With LDA, we obtain for Fe₂MnNiB₄ (Pm, No. 6) a mean distance from the Mn site to its 7 nearest neighbours of 2.114 Å.
With LDA, we obtain for Al2NAs (Pmn21) a volume of 15.0 Å³/atom.
When Te (P3121) is measured, the volume is 33.99 Å³/atom (diffraction). Calculations on t-tellurium with PBEsol yield a volume of 32.5 Å³/atom.
With LDA, we obtain for monoclinic ScYN$_{2}$ (C2/m, No. 12) a calculated band gap of 0.00 eV.
Calculations on IrPt2PdSi4 (Pm) (+1.5% uniaxial strain along [001]) with MACE-MPA-0 (machine-learned potential) yield a volume of 15.0 Å³/atom.
With GFN1-xTB (tight binding), we obtain for orthorhombic ordered Zr$_{0.25}$Ti$_{0.75}$O$_{2}$ (C222, No. 21) (sheared by +1.2% between the [100] and [010] axes) (remark: doubtful: the cells may differ in a second way, such as a distortion that only some of them made, so their differences needn't come from the stated change) a calculated smallest direct gap of 1.895 eV.
Experimentally, Si0.5Ge0.5 (alloy, amorphous) has an optical gap of 1.43 eV (film, hydrogenated a-Si,Ge:H, about 50 at.% Ge, magnetron sputtered, Tauc plot). Calculations on SiGe (P3m1) with GFN1-xTB (tight binding) yield a calculated band gap of 0.15 eV.
When S (Fddd) is measured, the volume is 25.32 Å³/atom (diffraction). With rSCAN, we obtain for S (Pm-3m) a volume of 16.9 Å³/atom.
Calculations on hexagonal WMoS$_{2}$Te$_{2}$ (P$\bar{6}$m2, No. 187) (+1.6% (10$\bar{1}$0) biaxial strain, out-of-plane dimension fixed) with LDA yield a calculated band gap of 0.00 eV.
Calculations on monoclinic ZrNb$_{5}$C$_{6}$ (C2/m, No. 12) with PW91 yield a density of states within about 0.4 eV of the Fermi level of 0.360 states/eV per atom.
With optB88-vdW, we obtain for trigonal Ga$_{3}$PAs$_{2}$ (P3m1, No. 156) (uniaxial ε_[1$\bar{1}$00] = -3%, ε$_{⊥}$ = 0) a calculated smallest direct gap of 0.855 eV.
With PBE, we obtain for Fe2CoMn (R3m) (remark: doubtful) a density of states within about 0.2 eV of the Fermi level of 1.407 states/eV per atom, a mean Fermi velocity of 2.466 10⁵ m/s, a spin polarisation near the Fermi level of -6.33 % and a largest spin moment on one atom of 2.215 μB.